{"compound": "LaScO3", "space_group": "P3m1", "system": "on the lattice of LaYO3", "method": "DFT-LDA", "theoretical smallest direct gap [eV]": 3.581, "measured": "unstrained LaScO3 (Pnma): band gap = 6.0 eV (onset of optical conductivity)"}
{"compound": "monoclinic Cd₅Mg₂STe₆", "space_group": "Cm, #8", "system": "ε_[010] = +1%, uniaxial", "method": "DFT (PBEsol)", "theoretical smallest direct gap [eV]": 0.930}
{"compound": "cubic Hg₃BeS₄", "space_group": "P4̄3m, #215", "system": "pressure: 1 GPa", "method": "r2SCAN meta-GGA", "theoretical smallest direct gap [eV]": 0.953}
{"compound": "trigonal CdCuNaS₂", "space_group": "P3m1, #156", "system": "pressure: 3 GPa", "method": "HSE06 hybrid DFT", "theoretical smallest direct gap [eV]": 1.393}
{"compound": "monoclinic NbTaSc₂O₈", "space_group": "P2, #3", "method": "HSE06 hybrid DFT", "theoretical smallest direct gap [eV]": 5.308, "median energy of the optical transitions [eV]": 9.245}
{"compound": "cubic Ta₂Mg₂O₇", "space_group": "Fd3̄m, #227", "method": "SCAN", "theoretical smallest direct gap [eV]": 3.452}
{"compound": "monoclinic Nb₃TaGa₄O₁₆", "space_group": "C2, #5", "system": "ε_[001] = -2.4%, uniaxial", "method": "rMS-RPBEl", "theoretical smallest direct gap [eV]": 3.613}
{"compound": "tetragonal Ir₅Ta₄P₅", "space_group": "I4̄, #82", "system": "pressure: 4 GPa", "method": "DFT (PBEsol)", "theoretical smallest direct gap [eV]": 0.974}
{"compound": "triclinic C₁₆H₁₄IN₃O₂", "space_group": "P1, #1", "method": "r2SCAN+D3(BJ)", "theoretical smallest direct gap [eV]": 3.260}
{"compound": "tetragonal niobium(V) fluoride (NbF₅)", "space_group": "P4/n, #85", "system": "pressure: 3 GPa", "method": "DD-r2SCANH", "theoretical smallest direct gap [eV]": 9.740}
{"compound": "tetragonal HgAgCuSiS₄", "space_group": "I4̄, #82", "method": "mBEEF", "theoretical smallest direct gap [eV]": 0.716}
{"compound": "triclinic Sn₃Ge₃Cl₁₆", "space_group": "P1, #1", "system": "uniaxial [100] strain of +4.5%, laterally clamped", "method": "DFT-LDA", "theoretical smallest direct gap [eV]": 1.487}